Calculated properties

formula & space group & case & expt. & method & remark & result \\
\hline
hexagonal Ti2ZnN & #194 & vanadium incorporated on the Ti sublattice, 1 of 16 replaced & - & r2SCAN meta-GGA & - & energy of substitution 0.79 eV \\
monoclinic CsRbAg2ZrTe4 & #3 & point defect Bi(Te) (site 1 of 2), 1 of 16 replaced & - & HSE06 hybrid DFT & - & calculated largest spacing between adjacent energy levels near the Fermi level 0.878 eV; calculated energy of the lowest unoccupied state relative to the highest occupied state 0.842 eV; net spin magnetisation per cell 1 Bohr magnetons; largest local spin magnetic moment μ_spin 0.328 Bohr magnetons \\
monoclinic Pd3Au2Al & #12 & neutral point defect V(Au) (site 3 of 3), 36-atom host supercell, chemical potentials taken from the elemental phases & - & BLYP & doubtful: it includes the strain energy of another functional's geometry & formation enthalpy 0.31 eV \\
(10-10) trigonal La3ZnIn2 surface & #164 & d_slab = 14.1 Å & - & r2SCAN+D3(BJ)+SOC & - & work function Φ 3.08 eV \\
CaLaPd4Ga2 & - & (11-20) thin film, ~9 Å thick, outermost Ca replaced by Mg & - & DFT (PBEsol) & - & work function Φ 3.91 eV \\
Li3TaSSe3 & R3m & - & - & DFT (PBEsol) & - & calculated largest spacing between adjacent energy levels near the Fermi level 2.698 eV; calculated energy of the lowest unoccupied state relative to the highest occupied state 2.698 eV \\
AlB2-type hafnium diboride & - & point defect Nb(Hf), 1 of 8 replaced & - & HSE06 hybrid DFT & - & average DOS within approximately ±0.4 eV of the Fermi level 0.124 states/eV per atom \\
La6CuAuAl6Si4 & P-62m & - & - & HSE06 hybrid DFT & doubtful: it includes the strain energy of another functional's geometry & La3CuAl3Si2–La3AuAl3Si2 mixing energy (P-62m endmembers as reference) -1.361 meV per atom \\
(001) monoclinic LaRhGe surface & #12 & d_slab = 20.7 Å & - & r2SCAN meta-GGA & - & surface energy γ 0.87 J/m2 \\
TaNb2Co9 & - & (0001) thin film, approximately 12 Å thick, indexed in the unit cell of the ordered structure & - & DFT (PBEsol) & - & average DOS within approximately ±0.2 eV of the Fermi level 0.975 states/eV per atom; spin polarisation near the Fermi level -29.98 %; largest local spin magnetic moment μ_spin 1.067 Bohr magnetons \\
BaNiGe & - & (001) film, about 8 Å thick (on the ordered crystal's own axes) & - & DFT (PBEsol) & - & average DOS within approximately ±0.2 eV of the Fermi level 0.869 states/eV per atom \\
orthorhombic Sb4S3Se3 & #26 & 2D sheet, 2-layer & Sb4S3Se3 (alloy, Pnma): band gap 1.33 eV (nanostructure, optical absorption) & HSE06@PBE & - & calculated VBM–CBM gap 1.41 eV \\
trigonal TiMoS2Se2 & #156 & neutral point defect V(Ti), 24-atom host supercell, chemical potentials taken from the elemental phases & - & rVV10 & doubtful: the cell, or its vacuum, may be too small for this result & formation enthalpy 3.96 eV \\
FeSi-type PtAl & - & point defect Bi(Pt), 1 of 16 replaced & - & DFT (PBEsol) & - & energy of substitution 4.84 eV \\
WRh & Pmma & (100) surface, 13.2 Å film & - & DFT-LDA & - & average DOS within approximately ±0.2 eV of the Fermi level 0.758 states/eV per atom \\
(10-10) hexagonal La3Au2Ag3 surface & #189 & d_slab = 19.3 Å & - & HSE06 hybrid DFT & - & work function Φ 3.05 eV \\
(101) tetragonal SrCu4Sn2 surface & #140 & d_slab = 5.6 Å & - & r2SCAN meta-GGA & - & mean NN distance 2.560 Å; film thickness (nucleus to nucleus) 4.311 Å; shortest interatomic distance d_min 2.386 Å \\
brownmillerite-type Sr2In2O5 & - & point defect P(O) (site 1 of 3), 1 of 20 replaced & - & TASK & - & net spin magnetisation per cell 1 Bohr magnetons; largest local spin magnetic moment μ_spin 0.405 Bohr magnetons \\
pyrite-type platinum pernitride & - & point defect Te(Pt), 1 of 8 replaced & - & DFT-LDA & - & calculated largest spacing between adjacent energy levels near the Fermi level 0.543 eV; calculated energy of the lowest unoccupied state relative to the highest occupied state 0.131 eV \\
tetragonal SmNi2Ge2 & #139 & point defect Ga(Ge), 1 of 10 replaced & - & DFT (PBEsol) & - & average DOS within approximately ±0.4 eV of the Fermi level 2.115 states/eV per atom; spin polarisation near the Fermi level 64.79 %; net spin magnetisation per cell 28.88 Bohr magnetons; largest local spin magnetic moment μ_spin 5.514 Bohr magnetons \\
monoclinic Pb4Cd3TeS2Se4 & #8 & - & - & HSE06 hybrid DFT & doubtful: it includes the strain energy of another functional's geometry & Pb4Cd3S3Se4–Pb4Cd3Te3Se4 mixing energy (Cm endmembers as reference) -0.038 meV per atom \\
(10-11) rhombohedral Cu3Al2 surface & #166 & d_slab = 7.0 Å & - & r2SCAN meta-GGA & doubtful & average DOS within approximately ±0.2 eV of the Fermi level 0.338 states/eV per atom \\
monoclinic Li2YBiTe4 & #10 & - & - & HSE06 hybrid DFT & - & calculated largest spacing between adjacent energy levels near the Fermi level 1.794 eV; calculated energy of the lowest unoccupied state relative to the highest occupied state 1.794 eV \\
hexagonal Au5Cu & #189 & - & - & r2SCAN-L & - & average DOS within approximately ±0.4 eV of the Fermi level 0.318 states/eV per atom \\
Ca6AuSb2 & P-62m & (10-10) surface, 21.3 Å film & - & r2SCAN meta-GGA & doubtful: the k-mesh, or the interpolation on it, may be too coarse & average DOS within approximately ±0.2 eV of the Fermi level 0.289 states/eV per atom \\
(11-20) trigonal Ir2BiO6 surface & #162 & d_slab = 5.3 Å & - & HISS & not the ground state & IP 6.73 eV \\
monoclinic Ca4BiSb3O14 & #12 & - & - & HSE06 hybrid DFT & - & enthalpy of formation -2.09 eV atom⁻¹ \\
Pt5PdCo2Ni4 & Imm2 & - & - & r2SCAN meta-GGA & - & spin polarisation near the Fermi level -62.05 %; largest local spin magnetic moment μ_spin 2.205 Bohr magnetons \\
tetragonal Li2ZnHfS4 & #111 & - & - & SevenNet-0 (machine-learned potential) & - & enthalpy of formation -1.23 eV atom⁻¹ \\
NaLiH2Se2 & Pnn2 & - & - & B3PW91 & - & calculated VBM–CBM gap 4.19 eV \\
Ga2S2Te & - & point defect Bi(Te) in a sheet, 1 of 12 replaced & - & DFT (PBEsol) & - & energy of substitution -0.02 eV \\
Mg15Mn & P-6m2 & Au substituting for Mg (site 2 of 5), 1 in 30 & - & r2SCAN meta-GGA & doubtful & net spin magnetisation per cell 7.689 Bohr magnetons \\